Simulation summary

r2SCAN meta-GGA gives Ti2Mo (C2/m) an electrical resistivity at 300 K of 59.8 μΩ cm. r2SCAN meta-GGA gives ordered Zr<sub>0.5</sub>Ti<sub>0.5</sub>Si (Pmc2<sub>1</sub>) an electrical resistivity at 300 K of 22.8 μΩ cm. DFT (PBEsol) gives tungsten phosphide (WP) (I4<sub>1</sub>md) an electrical resistivity at 300 K of 25.6 μΩ cm. Experimentally, WP (orthorhombic MnP-type (B31), Pnma) has a resistivity of 40 μΩ cm (single crystal, 295 K, four-probe resistivity). r2SCAN meta-GGA predicts that VRh<sub>2</sub>Pt (P4/mmm) has an electrical resistivity at 300 K of 19.2 μΩ cm.